First-principles data

CaZrIr2 in P4/mmm, (110) surface, 4.5 Å film by PBEsol -> WF 3.5 eV
LaPdPb in P-62m by r2SCAN+rVV10 -> volume per atom 25 Å³ per atom
Y3PSb2 in I4/mmm, No. 139 by r2SCAN+SOC -> DOS within ~0.2 eV of EF 0.096 states/eV per atom
ordered In0.2Ga0.6Al0.2As0.6Sb0.4 in Cm, No. 8 by MACE-MPA-0+D3(BJ) (machine-learned potential) -> Voigt–Reuss–Hill shear modulus 25.28 GPa, VRH Young's modulus 66.42 GPa, ω_max(Γ) of the simulation cell 339.6 cm-1, E_mix (ref. Ga4AlAs3Sb2 and In4AlAs3Sb2, both R3m) 6.451 meV per atom, νH 0.314, hardness (Vickers, empirical estimate) 3.817 GPa
(101) CaY4Rh5 surface in P4/mmm, No. 123, 10.0 Å film by LDA (VWN) (remark: doubtful: it includes the strain energy of another functional's geometry) -> surface energy γ 1.9 J m⁻²
RuPt8 in I4/mmm, No. 139 by vdW-DF2 -> ΔHf 0.0 eV per atom
Au3In in Pm-3m, No. 221, neutral C_i center, 32-atom cell by r²SCAN -> DOS within ~0.4 eV of EF 0.323 states/eV per atom
Zr2S in P63/mmc, Mo substituting for Zr, 1 in 16 by AM05 -> DOS within ~0.4 eV of EF 0.705 states/eV per atom
orthorhombic perovskite scandium aluminate, Co_Sc center, 1 in 8 by HSE06 (remark: doubtful) -> calculated maximum gap around the Fermi energy 2.780 eV
(010) ordered In0.6Al0.4P surface in Cm, No. 8, 4.0 Å film by HSE06 -> calculated energy gap 2.7 eV [experiment: In0.6Al0.4P (alloy, P63mc): band gap 2.23 eV (nanostructure, 300 K, photoluminescence)]
Au7Al5 in C2/m, No. 12 by r²SCAN -> a-axis length 13.46 Å, unit-cell edge length b 3.296 Å, unit-cell edge length c 10.55 Å
TlMnVBr6 in P312, No. 149, neutral H_i center, 27-atom cell, from the pure elements by r²SCAN (remark: doubtful: the run may have ended in a false, metastable or unconverged electronic or spin state) -> defect formation energy 0.3 eV
Sr2CoO2Cl2 in I4/mmm, No. 139, Cu_Co center, 1 in 5 by PBEsol -> spin polarization near the Fermi level -72.63 %, total spin magnetic moment of the cell 8.909 μ_B, maximum local spin moment 1.939 μ_B
W6IrAl in Pm-3, No. 200 by r²SCAN -> DOS within ~0.4 eV of EF 0.726 states/eV per atom
Ba2AgB2O6 in C2/m, No. 12, C_B center, 1 in 6 by HSE06 -> substitutional energy 1.0 eV
Zn2HfSiO6 in R3, No. 146 by MACE-MPA-0 (machine-learned potential) -> ΔHf -2.5 eV per atom
CaMnGe2O7 in C2, No. 5, neutral Ar_i center, 33-atom cell, from the pure elements by HSE06 (remark: doubtful: the cell, or its vacuum, may be too small for this result) -> defect formation energy 4.5 eV
spinel copper cobaltite by PBEsol -> DOS within ~0.4 eV of EF 0.789 states/eV per atom, spin polarization near the Fermi level -32.99 %, maximum local spin moment 0.259 μ_B
FeCo3 in I4/mmm, No. 139, neutral V_Fe center, 32-atom cell by PBEsol -> average outward displacement of the defect's nearest neighbors -0.049 Å, maximum host-atom displacement 0.053 Å
Zr4InC2S in P-6m2, No. 187, neutral V_S center, 32-atom cell by PBEsol -> DOS within ~0.4 eV of EF 0.312 states/eV per atom
TaNbN in P-3m1 by PBEsol -> ΔHf -0.9 eV per atom
Pt2AuZn3 in P4/mmm, (110) surface, 8.0 Å film by HSE06 (remark: doubtful: it includes the strain energy of another functional's geometry) -> surface energy γ 1.4 J m⁻²
ZrTiGe in P-62m, No. 189 by PET-MAD-S 1.6 (machine-learned potential) -> C44 72.67 GPa, νH 0.272, vL (polycrystal) 5.409 km s⁻¹, transverse sound velocity vt of the polycrystalline aggregate 3.026 km s⁻¹, θD^el 380.3 K
2H-niobium disulfide by LDA -> DOS within ~0.4 eV of EF 0.719 states/eV per atom